DFT results

Crystal	Space group	Case	Functional	Remark	Result	measured
WMoSTe₃	P3m1	-	rev-vdW-DF2	-	atomic volume 24.0 A^3/atom	-
CSi₂	P3m1	-	GFN1-xTB (tight binding)	doubtful: it relaxed to a cell whose proportions differ from the given one's by over 8%	atomic volume 14.4 A^3/atom	-
ordered In₀.₅Ga₀.₅N	P3m1	+4.5% biaxial strain in the (0001) plane	MACE-MPA-0 (machine-learned potential)	-	atomic volume 14.8 A^3/atom	-
Pd	Cmcm	-	GFN1-xTB (tight binding)	-	atomic volume 16.3 A^3/atom	Pd (Fm-3m): volume 14.71 Å³/atom (diffraction)
CdInGaSe₄	I4̄	-4.5% biaxial strain in the (110) plane, other dimensions held	GLLB-SC	-	CBM effective mass 0.14 mₑ	-
EuNi₃Al₉	R32	-	PBE+U	-	unit-cell parameter a 7.316 Å; c 27.95 Å	-
BO₂N	-	2D sheet, -0.5% uniaxial strain in its plane, at right angles to a shortest lattice vector	PBEsol	without LO-TO splitting	highest Γ-point phonon frequency 1323 1/cm	-
MnCo6	Cmcm	-	PBE	doubtful	total magnetic moment per atom 0.93 Bohr magnetons per atom	-
huanzalaite (MgWO₄)	-	-1% biaxial strain in the (010) plane	HSE06@PBE	-	calculated energy band gap 5.16 eV	unstrained MgWO4 (wolframite, monoclinic, P2/c): band gap 4.06 eV
γ-CuI	-	-	PBEsol	-	atomic volume 26.2 A^3/atom	volume 29.08 Å³/atom (diffraction)
SrCaFe₂O₆	P4/mmm	+1.5% biaxial strain in the (100) plane	PBE	-	c 7.740 Å; density 4.918 g/cm³; average nearest-neighbor distance 2.066 Å; minimum first-shell distance around Ca 2.659 Å; longest Ca bond length in the first coordination shell 2.707 Å; perpendicular strain ε⊥ along the (100) normal -1.206 %	-
ZnCo₆P₄	P6̄m2	-	PET-OMat-S (machine-learned potential)	-	Hill-averaged shear modulus GH 82.80 GPa; E_Hill 218.4 GPa; stiffness matrix element C11 332.5 GPa; stiffness matrix element C12 139.7 GPa; stiffness matrix element C13 146.9 GPa; stiffness matrix element C33 281.7 GPa	-
HfGeSi₂O₈	Pmm2	-	r2SCAN+rVV10	-	density 5.856 g/cm³; average nearest-neighbor distance 1.794 Å; unit-cell parameter a 2.900 Å; lattice parameter b 3.495 Å; c 12.18 Å; average distance from the Si site to its 4 nearest neighbors 1.758 Å	-
CdZn3Se4	P-43m	-0.8% biaxial strain in the (001) plane	PBEsol	-	atomic volume 23.6 A^3/atom	-
Al₄TeSeS₂	P3m1	at 1.5 GPa	rVV10	-	lowest optical phonon frequency at Γ (imaginary shown as negative) 29.07 1/cm	-
Fe₂PBr	R3̄m	-	AM05	doubtful	near-Fermi-level density of states (DOS, window half-width ≈ 0.2 eV) 0.615 states/eV per atom; near-EF spin polarization -67.73 %	-